formula, space group, method, cell volume per atom [Å³/atom], observed
RhPt₂Pd, "P4/mmm, no. 123", HSE06, 15, -
stannite Ag₂ZnSiS₄, -, MACE-MPA-0 (machine-learned potential), 21, -
KAgZn₃O₄, "Cm, no. 8", r2SCAN, 13, -
NbRu, Cmmm, r2SCAN, 16, NbRu (P4/mmm): volume 15.88 Å³/atom (diffraction)
BaMgPd₂In₂, "P3̄m1, no. 164", HSE06, 25, -
ordered Mg₂LaAl₀.₅In₀.₅O, "I4/mmm, no. 139", PBEsol, 20, -
Ti2Pt2S3Se5, Pm, optB88-vdW, 22, -
TaRhPb, F-43m, MS-PBEl, 20, -